DFT results

[GGA-PBE] SnCs2Br3I3 (space group Fmm2), +3% shear, axes [001] and [010]: calculated VBM–CBM gap = 0.32 eV [expt.: unstrained SnCs2Br3I3 (cubic, Fm-3m): band gap 1.43 eV]
[DFT-LDA] niobia (space group Pbam): heat of formation = -2.92 eV per atom [expt.: Nb2O5 (high-temperature form, P2/m): formation enthalpy -454 kcal/mol (298 K)]
[r²SCAN] CSi7 (space group Amm2): crystal density = 2.486 g/cc, mean NN distance = 2.143 angstrom, lattice parameter along the a axis = 3.645 angstrom, b lattice parameter = 7.356 angstrom, lattice parameter c = 10.39 angstrom, average nearest-neighbor distance at the 4-coordinate C site = 2.064 angstrom
[GGA-PBEsol] cubic strontium hafnate: incompressibility = 176 GPa
[PBE+D3] NaGe3P3 (space group Pmc21), -2% biaxial strain in the (001) plane: effective mass of electrons = 0.38 m₀
[GGA-PBE] MnZnAs (space group P4/nmm): net magnetization = 0.00 μB/atom
[r²SCAN] CuCr3N (space group Pm-3m) (remark: doubtful: a missing or small moment may come from starting with too little spin, or none): V/N = 10.6 A^3/atom
[HSE06@PBE] LiNbO3-type lithium tantalate, biaxially strained by +2.4% in the (11-20) plane, cell otherwise fixed: calculated VBM–CBM gap = 5.54 eV [expt.: unstrained LiTaO3 (R3c): band gap 4.64 eV (optical absorption edge)]
[GGA-PBEsol] NbTaO5 (space group P2/m), +0.75% shear, axes [001] and [010]: hole effective mass m_h* harmonically averaged over directions = 1.738 m₀, ΔE vs. the undeformed cell = -0.657 meV/atom, tangential stress = 0.102 GPa
[GGA-PBEsol] TiO2 (space group P42/mnm), on the lattice of SnO2: elastic stiffness coefficient c33 = 235.7 GPa, elastic stiffness coefficient c44 = 83.84 GPa, Hill-averaged Poisson ratio = 0.171, speed of sound (longitudinal, polycrystalline) = 7.190 km/s, polycrystalline transverse sound velocity = 4.529 km/s, elastic Debye temperature θ_D = 644.4 K [expt.: unstrained TiO2 (P42/mnm): Poisson's ratio 0.28 (296 K, purity 99.6%, sample density 4.01 g/cm3); unstrained TiO2 (rutile, P42/mnm): C33 483.95 GPa (single crystal, 298 K), C44 123.9 GPa (single crystal), longitudinal speed of sound 9.21 km/s, transverse speed of sound 5.14 km/s (polycrystal, Hill average from single-crystal data), Debye temperature 778.1 K (298 K, from elastic constants, Hill average of single-crystal elastic constants, resonance)]
[vdW-DF-cx] MnFe7B4 (space group Cmm2): net magnetization = 0.97 μB/atom
[PBE+U] Cr2Re2O9 (space group Fdd2): net magnetization = 0.00 μB/atom
[PET-OMat-S (machine-learned potential)] NbTaC2 (space group R-3m), biaxial ε_∥ = -0.5%, (0001) plane: ΔE vs. the undeformed cell = 0.907 meV/atom, average of the two in-plane principal stresses (tension taken as positive) = -2.584 GPa
[GGA-PBE] SnGeSe2, 2D sheet, uniaxial ε = +1% along the shortest lattice translation (remark: without LO-TO splitting): highest-frequency Γ mode without LO–TO splitting = 219 cm-1
[SevenNet-l3i5 (machine-learned potential)] Cu2Li (space group P6/mmm): V/N = 12.8 A^3/atom
[GGA-PBE] WNbS3Se (space group P3m1), -1% axial strain in the [11-20] direction: near-Fermi-level density of states (DOS, window half-width ≈ 0.2 eV) = 0.439 states/eV per atom
[optB88-vdW] silicon dioxide (space group Pna2_1), +2.25% shear, axes [100] and [010]: effective mass of electrons = 0.55 m₀ [expt.: SiO2 (amorphous): electron mass 0.5 m_e (film, tunnelling effective mass, thermally grown thin oxide, Fowler-Nordheim tunnelling)]
[r²SCAN] Na2Mg3P2S (space group P4/mmm): V/N = 19.0 A^3/atom
[WC] AlGaBP3 (space group C222_1): effective mass of electrons = 0.34 m₀
[PBE+D3(BJ)] HfSTe (space group P3m1), -1% axial strain in the [11-20] direction: ⟨ε_⊥⟩ = 0.179 %
[GGA-PBE] VNbO5 (space group Cm), biaxially strained by -3.6% in the (001) plane, cell otherwise fixed: effective mass of electrons = 1.52 m₀
[PET-OMat-S (machine-learned potential)] Ta3S4 (space group C2/m): heat of formation = -0.94 eV per atom
[optB88-vdW] cubic germanium monosulfide (space group Fm-3m): heat of formation = -0.43 eV per atom [expt.: GeS (Pnma): formation enthalpy -69 kJ/mol (298 K)]
[GGA-PBEsol] Ti2Ta2VZrC6 (space group P3m1), biaxially strained by -3% in the (0001) plane, cell otherwise fixed: near-Fermi-level density of states (DOS, window half-width ≈ 0.4 eV) = 0.294 states/eV per atom, ΔE vs. the undeformed cell = 44.67 meV/atom, average of the two in-plane principal stresses (tension taken as positive) = -24.09 GPa
[DFT-LDA] Fe2PBr (space group P4mm), FM state: near-Fermi-level density of states (DOS, window half-width ≈ 0.4 eV) = 0.794 states/eV per atom, spin polarization P close to the Fermi level = -24.30 %, largest atomic spin magnetic moment = 2.075 Bohr magnetons
[GGA-PBE] Hf2CN (space group P4/mmm), cell parameters taken from Ti2CN: mean NN distance = 2.143 angstrom, average nearest-neighbor distance at the 6-coordinate Hf site = 2.144 angstrom
[GGA-PBEsol] Al3GaNi4 (space group P4/mmm): calculated VBM–CBM gap = 0.00 eV
[GGA-PBEsol] Zn2Cd2Se2TeS (space group P3m1): Voigt–Reuss–Hill shear modulus = 19.00 GPa, Young's modulus E in the Hill approximation = 51.07 GPa, elastic stiffness coefficient c11 = 78.04 GPa, elastic stiffness coefficient c12 = 42.55 GPa, elastic stiffness coefficient c13 = 37.03 GPa, elastic stiffness coefficient c33 = 103.3 GPa
[GGA-PBEsol] AlNiLi2O4 (space group C2/m), biaxial ε_∥ = -1.5%, (001) plane: V/N = 8.0 A^3/atom
[GGA-PBE] MoNbO5 (space group Amm2): near-Fermi-level density of states (DOS, window half-width ≈ 0.2 eV) = 0.257 states/eV per atom, spin polarization P close to the Fermi level = 25.18 %
[DFT-LDA] gallium(III) phosphide (space group I-4m2): near-Fermi-level density of states (DOS, window half-width ≈ 0.2 eV) = 0.339 states/eV per atom, mean Fermi velocity ⟨v_F⟩ = 11.79 10⁵ m/s
[MACE-MPA-0 (machine-learned potential)] Li5BiO (space group F-43m): softest optical mode frequency at q = 0 (negative if unstable) = 72.12 cm-1